{"formula": "D022 tantalum trialuminide", "case": "(100) in-plane biaxial strain of -1.5%, no out-of-plane cell relaxation", "xc": "DFT-HSE06", "calculated band gap [eV]": 0.0, "expt.": "unstrained TaAl3 (I4/mmm): band gap 0 eV (metallic, no gap)"}
{"formula": "ordered GeTe₀.₅Se₁.₅", "sg": "P-3m1, trigonal", "xc": "rVV10", "volume [Å³/atom]": 24}
{"formula": "Cs₃Au₂Br", "sg": "Immm, orthorhombic", "xc": "DFT-PBEsol", "volume [Å³/atom]": 46}
{"formula": "CsTl₂I₃", "sg": "P-3m1, trigonal", "xc": "TM", "formation energy [eV/atom]": -1.1}
{"formula": "TaMo₂N", "sg": "Cmmm, orthorhombic", "xc": "RPA@r2SCAN", "formation energy [eV/atom]": -0.2}
{"formula": "AgSbS₂ (silver antimony disulfide)", "sg": "Pnma, orthorhombic", "xc": "r2SCAN+D3(BJ)", "volume [Å³/atom]": 23, "expt.": "AgSbS2 (C2/c): volume 23.17 Å³/atom (diffraction)"}
{"formula": "RhGe₂", "sg": "Fm-3m, cubic", "case": "constrained to the RhSn₂ lattice", "xc": "WC", "density of states within about 0.2 eV of the Fermi level [states/eV per atom]": 0.526, "mean Fermi velocity [10⁵ m/s]": 6.385}
{"formula": "C40 vanadium disilicide", "xc": "SevenNet-l3i5 (machine-learned potential)", "lowest optical phonon at the zone centre (negative if imaginary) [cm⁻¹]": 122.0}
{"formula": "GeGaSbSe", "sg": "P3m1", "xc": "r2SCAN+D3(BJ)", "calculated smallest direct gap [eV]": 0.579}
{"formula": "CsLiHgSe2", "sg": "I-4m2", "xc": "PET-MAD-S 1.6 (machine-learned potential)", "remark": "without LO-TO splitting", "highest zone-center phonon [cm-1]": 260}
{"formula": "Sc2C", "sg": "P-3m1", "xc": "DFT (LDA)", "density of states within about 0.2 eV of the Fermi level [states/eV per atom]": 0.936, "mean Fermi velocity [10⁵ m/s]": 2.093}
{"formula": "Hf₂TiTe₆", "sg": "P-3m1, trigonal", "xc": "rev-vdW-DF2", "volume [Å³/atom]": 30}